Compound & Space group & Case & Theory & Remark & Result & measured \\
\hline
CeSn3 & Pm-3m & - & rev-vdW-DF2 & - & formation energy -0.57 eV per atom & formation enthalpy -49.08 kcal/mol (AuCu3 type, 298 K, DTA) \\
lillianite (Pb3Bi2S6) & - & - & vdW-DF2 & - & lattice constant a 4.241 Å; lattice constant b 14.048 Å; lattice constant c 21.445 Å & a = 4.09, b = 13.58, c = 20.51 Å (diffraction, on the paper's own axes) \\
vulcanite CuTe & - & - & optB86b-vdW & - & lattice constant a 3.208 Å; lattice constant b 3.993 Å; lattice constant c 7.059 Å & a = 3.1, b = 4.02, c = 6.86 Å (diffraction, on the paper's own axes) \\
tetragonal BiOBr & P4/nmm & - & HSE06+D3 & - & formation energy -1.17 eV per atom & formation enthalpy -297 kJ/mol \\
zircon-type DyVO4 & - & single point on the r2SCAN geometry & an optimally tuned hybrid & 4f levels left out & calculated least direct gap 5.15 eV & optical gap 3.72 eV (roughly, at an unstated temperature, by diffuse reflectance, on a polycrystal) \\
hexagonal close-packed Zr & - & - & PBE+D3 & - & lattice constant a 3.184 Å; lattice constant c 5.114 Å & a = 3.231, c = 5.148 Å (α, hcp, 298 K) \\
alpha-MnSO4 & - & - & DFT-r2SCAN & - & calculated least direct gap 3.76 eV & - \\
β-Ag2Te & P21/c & - & DFT-PBEsol & - & volume 21.8 Å³ per atom & volume 22.58 Å³/atom (295 K, diffraction) \\
chalcopyrite CuGaS2 & I-42d & single point on the r2SCAN geometry & AFQMC, under hydrostatic pressure & in a supercell of 8 atoms, carried to the infinite crystal by the RPA & bulk modulus 88 GPa & bulk modulus 96 GPa (gallite, isothermal, static compression) \\
Sb5O7I & P21/c & - & r2SCANh & - & volume 20.0 Å³ per atom & volume 19.20 Å³/atom (diffraction) \\
fergusonite LaNbO4 & C2/c & - & PBE0 & - & static dielectric constant 23.8 & static permittivity 19.3 (microwave dielectric ceramic) \\
zircon-type LuPO4 & I41/amd & - & B3LYP & - & isotropic shear modulus 71.7 GPa; isotropic Young's modulus 185 GPa; isotropic Poisson's ratio 0.291; elastic constant C11 270 GPa; elastic constant C12 28.1 GPa; elastic constant C13 100 GPa & shear modulus 73.3 GPa (Hill average of elastic constants measured by Brillouin scattering), Young's modulus 192.1 GPa (Hill average of elastic constants measured by Brillouin scattering), Poisson's ratio 0.31 (Hill average of elastic constants measured by Brillouin scattering), C11 320 GPa (Brillouin scattering), C12 36 GPa (Brillouin scattering), C13 115 GPa (Brillouin scattering) \\
rocksalt ZrC & - & - & r2SCAN-L & - & lattice constant a 4.708 Å & a = 4.69 Å (face-centred cubic) \\
rocksalt ScN & - & - & vdW-DF2 & - & calculated band gap 0.20 eV & band gap 1.2 eV (rock salt, ARPES) \\
K4Nb6O17 & Pna21 & - & DFT-HSE06 & - & volume 15.7 Å³ per atom & volume 15.55 Å³/atom (diffraction) \\
zincblende GaSb & F-43m & - & DFT-r2SCAN & - & volume 28.8 Å³ per atom & - \\